Calculated properties

Formula & Space group & Method & Remark & Highest zone-center phonon [cm⁻¹] & observed \\
\hline
tetragonal KAgC₂ & P4/mmm, #123 & optB86b-vdW & without LO-TO splitting & 1971 & highest zone-centre phonon = 1963 cm⁻¹ (Raman) \\
rhombohedral Ge₂AlTaO₆ & R3̄m, #166 & GGA-PBEsol & without LO-TO splitting & 842 & - \\